Calculated properties

formula; space group; system; functional; calculated Eg (direct) [eV]; experiment
anatase-type zirconia; -; -; GGA-PBEsol; 4.112; ZrO2 (monoclinic, P21/c): smallest direct gap = 5.3 eV (electron energy loss spectroscopy)
yttrium orthoaluminate; R32; +1.2% uniaxial strain along [1-100]; GGA-PBEsol; 4.169; -